Simulation summary

PBE+D3(BJ) gives the (110) surface of BeZnO2 (I-42d) (9.0 Å film) an IP of 6.32 eV.
revPBE predicts that an orthorhombic AgCl₃Li₂(010) slab (Immm, #71) (slab thickness = 5.2 Å) has an IP of 5.84 eV.
r2SCAN+D3(BJ) predicts that a rock-salt ClCs(001) slab (Fm3̄m, #225) (slab thickness = 3.5 Å) has an IP of 5.94 eV. In the lab, ClCs (Pm-3m) shows an ionisation energy of 7.71 eV (photoelectric threshold).
PBE+D3 predicts that an orthorhombic CaF₄Mg(010) slab (Cmmm, #65) (slab thickness = 7.1 Å) (remark: doubtful: the cell isn't fully relaxed) has an IP of 8.68 eV.
WC predicts that a monoclinic AlGaInP₃(010) slab (Cm, #8) (slab thickness = 6.0 Å) has an IP of 5.35 eV.
vdW-DF-cx gives a tetragonal BaLi₄P₂(110) slab (I4₁/amd, #141) (slab thickness = 6.6 Å) an IP of 2.94 eV.
PW91 gives a trigonal Ga₂NP(112̄0) slab (P3m1, #156) (slab thickness = 5.3 Å) an IP of 5.44 eV.
HSE06@PBE predicts that a sheet of α-GeSe (Pnma) (3 layers) has an IP of 4.82 eV. In experiments on GeSe (orthorhombic (GeS-type, Pnma)), the ionisation energy is 5.47 eV (photoemission).